Computed values

compound, symmetry, case, theory, remark, result, observed
LaAuO2, P21/m, -, r2SCAN, -, net moment 0.00 μB per atom, -
Ba₃Si₂As₄, C2/c, -, "HSE06 with spin-orbit coupling where it matters, at 300 K", -, density-of-states mass of the electrons in HSE06 0.55 mₑ, -
CuGaSeS, Cc, -, r²SCAN+rVV10, -, net moment 0.00 μB per atom, -
Ca9Sn3O2, P-3m1, (01-12) surface, r2SCAN, -, surface energy 0.80 J/m², -
CaBiTaO5, Pbca, -, r²SCANh, without LO-TO splitting, top optical phonon 826 cm⁻¹, -
CsAuTe (001), Pmma, -, r²SCAN+rVV10, -, ionization potential 3.63 eV, -
Y3InS6, Pnnm, -, r2SCAN, -, energy of formation -1.99 eV per atom, -
α-NaAlO₂, -, -, r2SCAN, -, volume 9.4 Å³ per atom, -
YIr₃B₂, P6/mmm, gap: HSE06, "r²SCAN, with independent particles", -, thickness for an optical density of 3 at 193 nm 63 nm; film's refractive index n at 193 nm 2.11; film's extinction coefficient k at 193 nm 1.66, -
Ag₂HgSiSe₂S₂, Pmn2₁, -, r²SCAN+rVV10, -, density 5.87 g/cm³; energy above competing phases 47 meV/atom; cohesive energy 3.28 eV/atom, -
ScInTe₃, R3m, -, r²SCAN+rVV10, without LO-TO splitting, top optical phonon 241 cm⁻¹, -
CaAg₃Ga₂, P6/mmm, -, "Meep, on r²SCAN", -, wire-grid extinction ratio at 365 nm 13.4 dB; wire-grid transmittance at 365 nm 57 %, -
SbPS₄, P-1, -, r²SCAN+rVV10, -, energy of formation -0.32 eV per atom, -
Sc₃AuO, Imma, temperature: 300, Boltzmann equation in r²SCAN, "without scattering by electrons; metallic, and in good metals electrons carry most of the heat; the lattice part leaves out scattering by electrons, so may be too high", mean lattice thermal conductivity in r2SCAN at 300 K 5.31 W/(m K); lattice thermal conductivity in its worst direction at 300 K by the Boltzmann equation in r2SCAN 4.81 W/(m K); ratio of the best direction's lattice thermal conductivity to the worst's at 300 K by the Boltzmann equation in r2SCAN 1.17, -
AgIn2PS2, I-4m2, -, r²SCAN+rVV10, -, density 4.85 g/cm³; energy above competing phases 44 meV/atom; cohesive energy 3.50 eV/atom, -
Ca₄CdS₅, R3m, -, r2SCAN, -, bulk modulus 44 GPa, -
Sr₂PtCu, R3m, -, "the bands' velocities (r²SCAN, with PBEsol's spin-orbit correction)", -, "plasma energy in r2SCAN, with any correction for spin-orbit coupling 3.98 eV", -
Bi₄Te₅S, R-3m, -, r²SCAN+rVV10, -, shear modulus 19 GPa; Young's modulus 46 GPa, -
Ta2Co3Ge, P63/mmc, -, r2SCAN, -, bulk modulus 220 GPa, -
Co₂P₃O₁₀, P-1, -, r²SCAN+U, -, largest atomic moment 2.92 μB; magnetisation 0.00 T; lead of parallel spins over the best other order -13 meV per magnetic atom, -
Ta₄Al₃, P6/mmm, -, r2SCAN, -, bulk modulus 183 GPa, -
Cu2CdSnTe2Se2, Fmm2, -, Boltzmann equation in r²SCAN, without scattering by electrons, ratio of the best direction's lattice thermal conductivity to the worst's at 300 K by the Boltzmann equation in r2SCAN 1.22; lattice thermal conductivity in its worst direction at 300 K by the Boltzmann equation in r2SCAN 3.64 W/(m K); mean lattice thermal conductivity at 300 K by the Boltzmann equation in r2SCAN 4.13 W/(m K), -
SrCu₂Sb₂, P4/nmm, -, r2SCAN, -, mean ε2 of the transitions between bands from 800 to 2500 nm 12.2; mean absorption of a small sphere in water from 700 to 1350 nm 9.9 μm² per μm³; mean absorption of a small sphere in water from 400 to 700 nm 11.7 μm² per μm³, -
Li2MgH4, Pbam, -, r²SCAN+rVV10, -, bulk modulus 37 GPa, -
K₂MnSe₂, Ibam, -, "r²SCAN+rVV10, at 300 K with vibrations", -, volume at 300 K with vibrations by r2SCAN 29.94 Å³ per atom, volume = 30.44 Å³/atom (diffraction)
Ba₅GeBr₅ (010), C2/m, -, r2SCAN, -, surface energy 0.25 J/m², -
TiIr₃Al₂, C2/m, -, r2SCAN, -, net moment 0.00 μB per atom, -
CsLaS₂ (10-14), R-3m, -, r2SCAN, -, ionization potential 4.53 eV, -
zinc-blende BP, F-43m, -, r2SCAN, -, volume 11.7 Å³ per atom, volume = 11.77 Å³/atom (diffraction)
Mn6Fe7, C2/m, -, r2SCAN, -, net moment 1.67 μB per atom, -
Ba₂PtGe₃, P6/mmm, -, r2SCAN, -, shear modulus 36 GPa; Young's modulus 88 GPa, -
CdAl₄As₄S, P1, -, r2SCAN, -, net moment 0.00 μB per atom, -